First-principles data

r2SCAN+rVV10 gives CdZn4S5 (I-4) a volume of 20.4 A^3/atom. HSE06+D3 predicts that BiPt2P7F24 (R3m) has a volume of 17.0 A^3/atom. hybrid DFT (HSE06) predicts that MnTa2O6 (P42/mnm) has a volume of 11.8 A^3/atom. Experiment gives MnTa2O6 (Pbcn) a volume of 11.71 Å³/atom (diffraction). DFT (r2SCAN) predicts that Sr2Th3Si3C (P63/mcm) has a volume of 25.8 A^3/atom. DFT (r2SCAN) predicts that WAl2 (Immm) has a volume of 15.1 A^3/atom. DFT (r2SCAN) predicts that LaCu3 (Cmcm) has a volume of 17.6 A^3/atom. DFT (r2SCAN) gives Ag2(BF4)F2 (Pmc21) a volume of 14.8 A^3/atom. r2SCAN+U gives Ba2NiPtO6 (P21/m) a volume of 14.4 A^3/atom. HSE06+D3 predicts that cinnabar-type HgSe (P3221) has a volume of 25.0 A^3/atom. In experiments on HgSe (F-43m), the volume is 28.07 Å³/atom (diffraction). DFT (r2SCAN) predicts that BeSiN2 (Pmc21) has a volume of 8.3 A^3/atom. Measurements on BeSiN2 (Pna21) find a volume of 8.36 Å³/atom (diffraction). r2SCAN+rVV10 gives CsScTe4 (I41/a) a volume of 41.4 A^3/atom. DFT (r2SCAN) predicts that Hf5Au2Zn (P4/nmm) has a volume of 19.7 A^3/atom. r2SCAN+rVV10 gives Ba3H2Si2O6 (P3) a volume of 17.5 A^3/atom. DFT (r2SCAN) predicts that LaNi4Ir (Cmmm) has a volume of 14.7 A^3/atom. DFT (r2SCAN) predicts that Al28SiC20 (R3) has a volume of 11.9 A^3/atom. DFT (r2SCAN) predicts that LiWIn26P26 (Cm) has a volume of 25.5 A^3/atom.